Computed values

We ran DFT-r2SCAN on B1 FNa and found that its volume is 12 Å³/atom. In experiments on FNa (Fm-3m), the volume is 12.44 Å³/atom (303 K, diffraction).
We ran r2SCAN+rVV10 on tetragonal CuNaO (I4/mmm) and found that its volume is 15 Å³/atom. Measurements on CuNaO (I4/mmm) find a volume of 15.27 Å³/atom (diffraction).
When tetragonal ordered MgCuGe$_{0.5}$Si$_{0.5}$ (P4/nmm) is calculated with DFT-r2SCAN, the volume is 16 Å³/atom.
We ran DFT-r2SCAN on rhombohedral FLuO (R$\bar{3}$m) and found that its volume is 12 Å³/atom.
We ran DFT-r2SCAN on orthorhombic C$_5$Ni$_2$Y$_4$ (Pmm2) and found that its volume is 14 Å³/atom.
We ran DFT-r2SCAN on hexagonal As$_3$BaHg$_3$Na$_2$ (P$\bar{6}$2m) and found that its volume is 28 Å³/atom.
We ran DFT-r2SCAN on orthorhombic F$_4$LuRb (Cmcm) and found that its volume is 20 Å³/atom.
When K2GeBr6 (I4/m) is calculated with r2SCAN+rVV10, the volume is 30 Å³/atom.
When tetragonal As$_2$FeMnNa (I$\bar{4}$m2) is calculated with DFT-r2SCAN, the volume is 20 Å³/atom.
We ran rev-vdW-DF2 on monoclinic Br$_2$Cl$_2$GaI (P2/c) and found that its volume is 34 Å³/atom.
We ran r2SCAN+rVV10 on CsInTe2 (C2/c) and found that its volume is 43 Å³/atom. Experimentally, it has a volume of 42.56 Å³/atom (293 K, diffraction).
When MgH2 (Pa-3) is calculated with DFT-r2SCAN, the volume is 9 Å³/atom. As measured, MgH2 (P42/mnm) has a volume of 10.27 Å³/atom (diffraction).
When NbO2I2 (P-1) is calculated with r2SCAN+D4, the volume is 24 Å³/atom.
We ran rev-vdW-DF2 on tetragonal As$_2$NaRu$_2$ (I4/mmm) and found that its volume is 18 Å³/atom.
We ran DFT-r2SCAN on rhombohedral B$_2$Nb (R$\bar{3}$m) and found that its volume is 10 Å³/atom.
When LiBiSb2 (P4/nmm) is calculated with r2SCAN+rVV10, the volume is 26 Å³/atom.
When C14 YOs2 (P63/mmc) is calculated with DFT-r2SCAN, the volume is 18 Å³/atom.
When rhombohedral Au$_3$Na$_2$P$_2$Rb (R$\bar{3}$m) is calculated with r2SCAN+rVV10, the volume is 23 Å³/atom.
We ran r2SCAN+rVV10 on Y2PBr2 (P-3m1) and found that its volume is 27 Å³/atom.
When Sc(CN2)F (Amm2) is calculated with DFT-HSE06, the volume is 13 Å³/atom.
When SrCu2GeSe4 (Ama2) is calculated with r2SCAN+rVV10, the volume is 23 Å³/atom.
When cubic Pd$_{16}$S$_7$ (I$\bar{4}$3m) is calculated with DFT-r2SCAN, the volume is 16 Å³/atom. In the lab, it shows a volume of 15.48 Å³/atom (diffraction).
We ran DFT-r2SCAN on tetragonal Lu$_2$NiPd (P4/mmm) and found that its volume is 19 Å³/atom.
We ran DFT-r2SCAN on rhombohedral Li$_5$Mg$_2$N$_3$ (R$\bar{3}$m) and found that its volume is 10 Å³/atom.
We ran DFT-r2SCAN on LuPO4 (I41/a) and found that its volume is 10 Å³/atom. Experimentally, LuPO4 (I41/amd) has a volume of 11.44 Å³/atom (298 K, diffraction).
We ran DFT-r2SCAN on hexagonal B$_2$C$_4$Cs (P$\bar{6}$m2) and found that its volume is 19 Å³/atom.
We ran DFT-r2SCAN on Nd14Ti15O39S12 (C2) and found that its volume is 15 Å³/atom.
When SrAl2H2 (P-3m1) is calculated with DFT-r2SCAN, the volume is 17 Å³/atom. When it is measured, the volume is 16.75 Å³/atom (diffraction).
We ran r2SCAN+rVV10 on cubic CaCl$_2$ (Pa$\bar{3}$) and found that its volume is 25 Å³/atom. Experimentally, CaCl2 (Pnnm) has a volume of 28.09 Å³/atom (diffraction).
We ran DFT-r2SCAN on Y2MgCdSn2 (Immm) (no spin) and found that its volume is 25 Å³/atom.
We ran DFT-r2SCAN on orthorhombic GaNbO$_6$Pb$_2$ (Cmc2$_1$) (non-spin-polarized) and found that its volume is 13 Å³/atom.
When tetragonal As$_2$HfPdRb$_2$ (P$\bar{4}$m2) is calculated with r2SCAN+rVV10, the volume is 26 Å³/atom.